Computed values

Task: estimate the r2SCAN meta-GGA result for NbOsSi (1 1 2) (Pnma, #62).
Answer: E<sub>vac</sub> − E<sub>F</sub> 4.68 eV

Task: estimate the r2SCAN meta-GGA result for V<sub>2</sub>Ru<sub>3</sub>Be (01-12) (P-3m1, #164).
Answer: E<sub>surf</sub> 3.22 J m⁻²

Task: estimate the DD-r²SCANH with spin-orbit coupling result for ScIn<sub>3</sub>S<sub>6</sub> (Pm, #6).
Answer: lowest direct band-to-band transition energy minus band gap in DD-r2SCANH 0.04 eV

Q: What does r2SCAN meta-GGA give for TlBiTe2 (R-3m)?
A: The ΔH<sub>f</sub> is -0.36 eV/atom.

Task: estimate the DFT (PBEsol) result for Ni<sub>2</sub>TiIn (Fm-3m, #225).
Answer: bulk elastic modulus 167 GPa

Q: What does r2SCAN meta-GGA give for Sr<sub>3</sub>Ag<sub>2</sub>In<sub>3</sub> (0 0 1) (Cmcm, #63)?
A: The E<sub>surf</sub> is 0.59 J m⁻².

Q: What does r2SCAN meta-GGA give for the (110) surface of Al2GeSe (I-42d)?
A: The E<sub>surf</sub> is 0.73 J m⁻².

Q: What does r2SCAN meta-GGA give for TaVNi (Amm2, #38)?
A: The G is 94 GPa and the E-modulus is 247 GPa.

Q: What does rev-vdW-DF2 give for ZrMo2O8 (C2/m)?
A: The total magnetic moment per atom is 0.00 Bohr magnetons per atom.

Task: estimate the r²SCAN+U result for Ca<sub>7</sub>Ni<sub>12</sub>WO<sub>32</sub> (P1, #1).
Answer: bulk elastic modulus 138 GPa

Q: What does r2SCAN meta-GGA give for rutile TaO<sub>2</sub>?
A: The volume per atom is 11.7 A^3/atom.
Measurements on TaO2 (I41/a) find a volume of 11.31 Å³/atom (diffraction).

Q: What does r2SCAN meta-GGA give for the (001) surface of Pt4Zn3Al (I4/mmm)?
A: The E<sub>vac</sub> − E<sub>F</sub> is 4.20 eV.